ZrMoS3Te [P3m1]
functional: LDA
remark: doubtful
density of states within about 0.4 eV of the Fermi level: 0.221 states/eV per atom

tetragonal RuTiCaPbO₆ [I4̄]
functional: MACE-MPA-0 (machine-learned potential)
remark: doubtful: the cell and its end members may not have kept one structure
energy of mixing from PbCaRu2O6 and PbCaTi2O6 in the I-42m structure: -14.96 meV/atom

orthorhombic Al₂InAs₃(010) surface [Imm2], 6.2 Å film
functional: SCAN
electron affinity: 5.0 eV

cubic manganese monogermanide [P2₁3]
functional: LDA
magnetic moment: 0.9 μB per atom
experiment: saturation moment per atom = 1 μB (cubic B20 (FeSi type), ceramic, high-field magnetisation)

rhombohedral WHf₄C₅ [R3̄m], Ta substitutional on Hf (site 1 of 2), 1 in 12
functional: PBEsol
lattice constant a: 3.208 Å
lattice constant c: 39.31 Å
mean distance from the doped site to its 6 nearest neighbours: 2.246 Å
change in volume per atom: -0.595 %

Zr3CN2 [I4/mmm], neutral N vacancy, 30-atom cell
functional: RPBE
density of states within about 0.4 eV of the Fermi level: 0.264 states/eV per atom

NaCu4SO3 [P3m1]
functional: WC
remark: doubtful: it includes the strain energy of another functional's geometry
formation energy: -0.4 eV per atom

Ag [Fm-3m], (001) surface, 4.0 Å film
functional: PET-OMAD-S (machine-learned potential)
surface energy: 1.2 J/m²
experiment: Ag (Fm-3m): mean surface energy = 1.14 J/m² (crystal-vapor)

WReS4 [Cm]
functional: optB88-vdW
volume: 18 Å³ per atom

orthorhombic tridymite (silicon dioxide) [C222₁], (110) surface, 13.1 Å film
functional: HSE06@PBE
ionization energy: 7.8 eV
experiment: SiO2 (amorphous): ionisation energy = 9.4 eV

tetragonal BiInCa₄ [P4mm], Hf substitutional on Ca (next to 1 Bi, 8 Ca and 4 In), 1 in 16
functional: PBE
substitution energy: 2.2 eV

rhombohedral molybdenum(IV) sulfide, 2D form, 1 layer
functional: r²SCAN+D3(BJ)
electron effective mass: 0.43 electron masses